## ordered Sn0.5Si0.5O2 in I41/amd
GLLB-SC results
theoretical min. direct gap: 4.765 eV

## CoRuAl2 in P4/mmm, 1 + 1 superlattice
r²SCAN results
average volume per atom: 12.3 Å³ per atom

## YSc2GaN4 in Cmmm
r²SCAN results
directionally averaged hole effective mass (harmonic mean): 0.401 m_e

## CaNi2Si2 in I4/mmm
PET-OMAD-S (machine-learned potential) results
G_H: 51.61 GPa
modulus of elasticity (Hill average): 133.6 GPa
second-order elastic constant C11: 188.0 GPa
second-order elastic constant C12: 41.48 GPa
second-order elastic constant C13: 86.94 GPa
second-order elastic constant C33: 169.1 GPa

## AlBN2 in Cm, -1% biaxial strain in the (001) plane
rev-vdW-DF2 results
unit-cell parameter a: 5.617 Å
b lattice parameter: 2.695 Å
c lattice constant: 4.863 Å
crystal density: 3.055 g/cc
mean nearest-neighbor separation: 1.587 Å
shortest Al–neighbor distance in the first coordination shell: 1.842 Å

## indium monophosphide
vdW-DF-cx results
average volume per atom: 26.1 Å³ per atom
measured: volume 25.27 Å³/atom (diffraction)

## AlB2N3 in I-4m2, -0.5% biaxial strain in the (100) plane
LDA results
E_strain: 1.034 meV/atom
average in-plane normal stress (+ tensile, − compressive): -4.136 GPa

## titanium(III) nitride
LDA results
density of states within about 0.4 eV of the Fermi energy: 0.397 states/eV per atom

## rock-salt lithium chloride in Fm-3m
PBEsol results
remark: without LO-TO splitting
highest phonon wavenumber at q = 0 (without LO–TO splitting): 223 cm^-1
measured: LiCl (Fm-3m): highest zone-centre phonon 201 cm⁻¹ (film, far-infrared transmission)

## CaCd2As2 in P-3m1
PBE+D3(BJ) results
average volume per atom: 23.7 Å³ per atom
measured: volume 23.99 Å³/atom (diffraction)

## InCu2Sb in P-6m2
r²SCAN results
300 K lattice-scattering resistivity in the basal plane: 6.965 μΩ·cm
ρ_c (phonon-limited, 300 K): 10.95 μΩ·cm
e-ph coupling constant: 0.319
electronic mean free path at T = 300 K: 15.80 nm

## hexagonal argentous oxide in P-3m1
PBEsol results
density of states within about 0.2 eV of the Fermi energy: 0.633 states/eV per atom
mean Fermi velocity ⟨v_F⟩: 3.868 10⁵ m/s
direction-averaged ω_p: 4.848 eV
in-plane Drude plasma frequency: 4.812 eV
ω_p ∥ c: 4.919 eV
direction-averaged resistivity scaling figure of merit (ρ_0λ): 10.12 10⁻¹⁶ Ω m²

## rhombohedral potassium metaniobate, -0.75% biaxial strain in the (0001) plane
RPBE results
average volume per atom: 13.8 Å³ per atom
measured: unstrained KNbO3 (P4mm): volume 12.98 Å³/atom (diffraction)

## gallium monoarsenide, +3% biaxial strain in the (111) plane
MS2 results
average volume per atom: 23.5 Å³ per atom
measured: unstrained GaAs (F-43m): volume 22.59 Å³/atom (diffraction)

## RuIr in R-3m, on the lattice of RuNi
PBEsol results
remark: without LO-TO splitting
highest phonon wavenumber at q = 0 (without LO–TO splitting): 316 cm^-1

## MoPd3 in I4/mmm
PET-MAD-S 1.6 (machine-learned potential) results
average volume per atom: 14.8 Å³ per atom

## anti-CdI2-type ditantalum carbide, at 3 GPa
PBEsol results
remark: doubtful
ω_p ∥ c: 3.864 eV

## α-germanium(II) telluride, +3% biaxial strain in the (11-20) plane
r²SCAN results
E_strain: 9.689 meV/atom
average in-plane normal stress (+ tensile, − compressive): 1.835 GPa

## ZrTiN in P4/nmm
PBE results
remark: doubtful: it includes the strain energy of another functional's geometry
ΔE_f: -1.17 eV per atom

## zinc-blende boron nitride, +3% biaxial strain in the (001) plane
r²SCAN results
average volume per atom: 6.2 Å³ per atom
measured: unstrained BN (F-43m): volume 5.91 Å³/atom (diffraction)

## WC-type zirconium monotelluride
PBEsol results
B_0: 105 GPa

## ordered Rb0.75Na0.25Br in Pm-3m
PBE+D4 results
theoretical VBM–CBM gap: 3.74 eV

## SrGe4 in I4/mmm
PBEsol results
in-plane Drude plasma frequency: 7.614 eV
ω_p ∥ c: 2.975 eV
direction-averaged resistivity scaling figure of merit (ρ_0λ): 11.40 10⁻¹⁶ Ω m²
resistivity–mean free path product in the basal plane: 8.666 10⁻¹⁶ Ω m²
ρλ along the c-axis: 30.90 10⁻¹⁶ Ω m²

## hexagonal diamond Si in P63/mmc, +1.5% uniaxial strain along [11-20], other dimensions held
GW (G0W0@PBE) results
theoretical VBM–CBM gap: 0.80 eV
measured: unstrained Si (4-layer polytype, P63/mmc): band gap 1.2 eV (optical transmission)

## HfTaVC2 in R3m
PBEsol results
unit-cell parameter a: 3.107 Å
c lattice constant: 21.94 Å
crystal density: 11.79 g/cc
mean nearest-neighbor separation: 2.145 Å

## InAl2P2As in I-4m2, on the lattice of GaAl2P2As
mBJ results
theoretical VBM–CBM gap: 2.11 eV

## NiAs-type PtSn
optB88-vdW results
remark: without LO-TO splitting
highest phonon wavenumber at q = 0 (without LO–TO splitting): 169 cm^-1

## RuCuTi2 in P4/mmm
MACE-MPA-0 (machine-learned potential) results
second-order elastic constant C44: 63.85 GPa
Poisson's ratio (Hill): 0.329
polycrystalline longitudinal elastic wave velocity v_l: 5.391 km s⁻¹
polycrystalline shear wave velocity: 2.721 km s⁻¹
θ_D from the mean sound velocity: 373.0 K

## AlB2-type YB2 in P6/mmm
PBEsol results
resistivity ρ at 300 K: 12.9 μΩ·cm
measured: resistivity 39 μΩ cm (300 K)

## CsCl-type MgY, +1.6% uniaxial strain along [110]
PBEsol results
theoretical VBM–CBM gap: 0.00 eV

## Ti2RuAl in P3m1
PBEsol results
ΔE_f: -0.24 eV per atom

## magnesium monoxide
PBEsol results
directionally averaged hole effective mass (harmonic mean): 0.840 m_e
G_H: 127.6 GPa
modulus of elasticity (Hill average): 302.8 GPa
second-order elastic constant C11: 300.1 GPa
second-order elastic constant C12: 91.66 GPa
measured: shear modulus 130.3 GPa (periclase, 298 K, isotropic average), Young's modulus 300 GPa (cubic, polycrystal, 293 K), C11 293 GPa (single crystal), C12 95 GPa (cubic, single crystal, 298 K)